First-principles data

formula; space group; case; functional; remark; result; experiment
monoclinic Au2O(BO3); No. 12; -; r2SCAN+rVV10; -; "theoretical density 6.71 g/cm³; formation energy with respect to competing phases 152 meV/atom; cohesive energy of the solid 4.49 eV/atom"; -
hexagonal Sr3FeN3; No. 176; -; r2SCAN; -; B0 61 GPa; -
orthorhombic lithium tetrahydroborate (LiBH4); No. 36; -; r2SCAN; -; cell volume per atom 8.5 Å³ per atom; -
monoclinic RuPSe; No. 14; -; evGW0; -; computed bandgap energy 1.59 eV; -
orthorhombic zinc tungstate (ZnWO4); No. 63; -; PBE; -; heat of formation -1.90 eV/atom; ZnWO4 (monoclinic, P2/c): formation enthalpy -1273.8 kJ/mol (298 K)
tetragonal Th6Ni5Bi4Sb4; No. 82; -; r2SCAN; -; cell volume per atom 23.9 Å³ per atom; -
monoclinic Cs2Co2O5; No. 12; -; r2SCAN+U; -; cell volume per atom 17.2 Å³ per atom; -
SiH3Cl; Cmc21; -; HSE06+D3; -; "computed minimum direct energy gap 7.15 eV; theoretical density 1.34 g/cm³"; -
monoclinic MnTcF6; No. 13; element: Mn; r2SCAN+U (U by linear response); -; electronic band gap from r²SCAN with its own on-site U and no intersite V 2.25 eV; -
orthorhombic potassium ruthenate (K2RuO4); No. 62; -; r2SCAN; -; "maximum local magnetic moment 0.79 μB; magnetization 0.00 T; energy gain of the FM state over the most stable alternative spin configuration -5 meV per magnetic atom"; -
cubic calcium hexafluorotitanate (CaTiF6); No. 225; -; PBE; -; "shear modulus μ 24 GPa; Young's modulus (Y) 63 GPa"; -
tetragonal PbSnO2; No. 99; -; r2SCAN+rVV10; -; "theoretical density 8.11 g/cm³; formation energy with respect to competing phases 96 meV/atom; cohesive energy of the solid 4.44 eV/atom"; -
CsTlF3; Fm-3m; -; HSE06; -; heat of formation -2.30 eV/atom; -
tetragonal LiCaN; No. 131; -; r2SCAN; -; "theoretical density 2.21 g/cm³; formation energy with respect to competing phases 14 meV/atom; cohesive energy of the solid 3.58 eV/atom"; -
Cs3AuO; Pm-3m; -; HSE06; -; computed minimum direct energy gap 0.89 eV; -
monoclinic Hf2Ti3S2; No. 12; -; r2SCAN; the magnetic order is undecided; "maximum local magnetic moment 0.21 μB; magnetization 0.08 T; abs(P(EF)) 11 %; energy gain of the FM state over the most stable alternative spin configuration 4 meV per magnetic atom"; -
tetragonal BaLa2SBr4; No. 140; -; HSE06+D3; -; computed bandgap energy 0.35 eV; -
rhombohedral thallium antimony telluride (TlSbTe2); No. 166; -; r2SCAN+rVV10; -; B0 35 GPa; -
Mn3Cl2; R-3m; -; r2SCAN+rVV10; -; heat of formation -0.73 eV/atom; -
K3CoO4; I-42m; -; r2SCAN+U; -; "theoretical density 2.77 g/cm³; formation energy with respect to competing phases 102 meV/atom"; -
cubic CaFe3Ti4O12; No. 204; -; PBE; -; "maximum local magnetic moment 3.24 μB; magnetization 0.00 T; energy gain of the FM state over the most stable alternative spin configuration -13 meV per magnetic atom"; ordered moment 3.78 μB (for Fe, 1.5 K, neutron powder diffraction)
tetragonal lithium beryllium silicate (Li2BeSiO4); No. 82; -; r2SCAN; -; "theoretical density 2.72 g/cm³; formation energy with respect to competing phases 18 meV/atom; cohesive energy of the solid 5.69 eV/atom"; Li2BeSiO4 (liberite, Pc): density 2.69 g/cm³ (from X-ray cell)
tetragonal Na2MnCoP2; No. 129; -; r2SCAN; -; computed bandgap energy 0.00 eV; -
tetragonal Na2ZnGeO4; No. 121; -; r2SCAN; -; net magnetic moment μ 0.00 μB/atom; -
triclinic CH3PCl3; No. 1; -; r2SCAN; -; cell volume per atom 20.1 Å³ per atom; -
cubic Lu3Au3Sb4; No. 220; -; G0W0 with spin-orbit coupling; -; computed bandgap energy 0.94 eV; -
tetragonal Pr3Nb2N6; No. 139; -; r2SCAN; -; cell volume per atom 14.9 Å³ per atom; -
rhombohedral K6Cu6AlF21; No. 148; -; r2SCAN; -; cell volume per atom 13.1 Å³ per atom; -
monoclinic Ca2Pd2Al; No. 15; -; r2SCAN; -; computed bandgap energy 0.00 eV; -
orthorhombic Sm2MnRu2RhSi4; No. 21; -; r2SCAN; -; "theoretical density 7.66 g/cm³; formation energy with respect to competing phases 14 meV/atom; electronic density of states at the Fermi level N(EF) 0.34 per eV per atom"; -
orthorhombic BiCuTeBr2; No. 62; -; HSEsol; -; heat of formation -0.49 eV/atom; -
hexagonal thallium trichloride (TlCl3); No. 176; -; r2SCAN+rVV10; -; formation energy with respect to competing phases 96 meV/atom; -